Simulation summary

[EAM (force field)] Au1 Pd3 [I4/mmm], at 2 GPa: atomic volume = 15.1 Å³/atom
[r2SCAN+SOC] Al1 Ge2 Mg1 Y1 [P3m1]: atomic volume = 21.8 Å³/atom
[HSEsol] C3 Ge1 Pb2 Si1 Sn1 [P1]: atomic volume = 17.4 Å³/atom
[DFT-LDA] Hg3 Se5 Zn2 [R3m]: atomic volume = 25.5 Å³/atom
[r2SCAN meta-GGA] F2 Ra1 Sr1 [R-3m]: atomic volume = 30.3 Å³/atom
[DFT (PBEsol)] Al2 O5 Si1 [Cmcm]: atomic volume = 9.3 Å³/atom; vs expt.: Al2 O5 Si1 (P-1): volume 9.17 Å³/atom (298 K, diffraction)
[SCAN+rVV10] B2 Ga2 In1 Sb5 [R3m]: atomic volume = 25.2 Å³/atom
[vdW-DF3-opt1] N4 Sc2 Sn1 Zn1 [I-4]: atomic volume = 13.8 Å³/atom
[DFT (PBEsol)] Ga4 Se3 Te3 [P1], at 6 GPa: atomic volume = 24.1 Å³/atom
[PET-OMat-S (machine-learned potential)] Ba1 Pb2 Te3 [Immm]: atomic volume = 38.5 Å³/atom
[r2SCAN meta-GGA] BaPbO3 [R-3]: atomic volume = 17.5 Å³/atom; vs expt.: BaPbO3 (C2/m): volume 15.47 Å³/atom (diffraction)
[GFN1-xTB (tight binding)] Al1 B5 N6 [P3m1], +0.75% biaxial strain in the (0001) plane: atomic volume = 6.8 Å³/atom
[DFT (PBEsol)] Mn3 Pd1 [Pm-3m]: atomic volume = 11.4 Å³/atom
[rVV10] Hf1 Pt1 S1 Se3 [P3m1]: atomic volume = 23.6 Å³/atom
[SevenNet-0 (machine-learned potential)] Au3Al [P63/mmc]: atomic volume = 17.3 Å³/atom
[DFT-LDA] S5 Te1 Zr3 [P3m1], +3% uniaxial strain along [11-20]: atomic volume = 22.5 Å³/atom